Q: What does DFT (PBEsol) give for h-MgO (space group P63/mmc) (remark: without LO-TO splitting)?
A: The ω_max(Γ) is 538 cm^-1.
Experimentally, MgO (rocksalt, Fm-3m) has a highest zone-centre phonon of 396 cm⁻¹ (single crystal, 300 K, infrared spectroscopic ellipsometry).

Task: estimate the WC result for germanium (Ge).
Answer: isotropic shear modulus μ (Hill approximation) 46.11 GPa, Young's modulus (Voigt–Reuss–Hill average) 112.9 GPa, c11 114.1 GPa, c12 45.17 GPa, c44 56.05 GPa and Poisson's ratio (Hill) 0.224
As measured, it has a shear modulus of 53.82 GPa (cubic, 298 K), a Young's modulus of 129 GPa, a C11 of 128.4 GPa (single crystal), a C12 of 48.2 GPa (single crystal), a C44 of 67.1 GPa (at room temperature, by ultrasonic waves, on a single crystal) and a Poisson's ratio of 0.279.

Task: estimate the DFT (PBEsol) result for vacancy-ordered double perovskite cesium hexachloroplatinate(IV) (space group Fm-3m) (biaxially strained by +1.5% in the (001) plane).
Answer: average electron effective mass 0.84 mₑ

Task: estimate the MEAM (force field) result for monoclinic NiPt (space group P2) (ε = +1.6% along [001], all other strain components zero).
Answer: elastic strain energy 3.526 meV atom⁻¹ and tension-positive uniaxial stress 5.250 GPa

Q: What does DFT (PBE) give for cubic CoNbPb (space group F-43m) (biaxially strained by +1.5% in the (110) plane)?
A: The min. optical phonon freq. at Γ (imag. as negative) is 159.7 cm^-1.

Q: What does DFT (PBEsol) give for orthorhombic GaInN2 (space group Pmc2_1) (-1.5% axial strain in the [010] direction)?
A: The unit cell dimension a is 3.357 Å, the unit-cell edge length b is 5.756 Å, the c is 5.468 Å, the mass density is 6.680 g/cm³, the mean nearest-neighbour (NN) spacing is 1.994 Å and the distance from nitrogen to the closest atom in its first coordination shell is 1.934 Å.

Task: estimate the DFT (PBEsol) result for elemental gallium-I (biaxially strained by -1.5% in the (001) plane) (remark: without LO-TO splitting).
Answer: ω_max(Γ) 246 cm^-1
Measurements on unstrained Ga (Cmce) find a highest zone-centre phonon of 246 cm⁻¹ (Raman scattering).

Q: What does DFT (PBE) give for Ni3Sn2Sb2 (space group Cm) (remark: doubtful: it includes the strain energy of another functional's geometry)?
A: The formation energy from the elements is -0.07 eV/atom.

Task: estimate the DFT (PBEsol) result for ZrPtSi (space group P4/nmm).
Answer: mass density 9.075 g/cm³ and mean nearest-neighbour (NN) spacing 2.634 Å

Task: estimate the DFT (PBE) result for tetragonal Al3Cu8Ni (space group I-4m2).
Answer: electronic DOS in a window of about ±0.4 eV centered on the Fermi energy 0.352 states/eV per atom

Q: What does DFT (PBE) give for CoCrO4 (space group Cmcm) (+0.8% biaxial strain in the (010) plane)?
A: The largest atomic spin magnetic moment is 2.428 μ_B, the elastic strain energy is 0.885 meV atom⁻¹ and the mean in-plane normal stress in the tension-positive convention is 1.292 GPa.

Task: estimate the DFT-LDA result for hexagonal MgNaP (space group P6_3mc) (biaxially strained by +2.25% in the (0001) plane) (remark: doubtful).
Answer: direction-averaged optical dielectric constant 7.649 and static refractive index n(0) averaged over directions 2.766